formula  symmetry  system  theory  remark  computed band-gap energy [eV]  measured
Hf2TiGe2(1 0 0) surface  P4/mbm  film 10.3 angstroms in thickness  LDA  -  0.00  -
RhCu2  P-3m1  -  HSE06  -  0.00  -
PtPd3  P-6m2  (11-20) surface, 8.2 Å film  HSE06  -  0.00  -
Pd3ZnIn2(1 0 1) surface  P4/mmm  film 12.0 angstroms in thickness  HSE06  -  0.00  -
Sc4Cu3AgO8  Imm2  -  HSE06  -  3.63  -
SrScSn(1 0 0) surface  P4/nmm  film 7.2 angstroms in thickness  HSE06  -  0.00  -
Cu3Nb2O8(0 0 1) surface  P-1  film 11.5 angstroms in thickness  PBEsol  not the ground state  0.00  Cu3Nb2O8 (P-1): band gap = 2.5 eV (film, 145 nm, 295 K, UV-vis absorption edge)
SnTe2 (tin ditelluride)  P-3m1  (0001)-oriented surface, film 17.1 angstroms in thickness  HSE06  -  0.00  -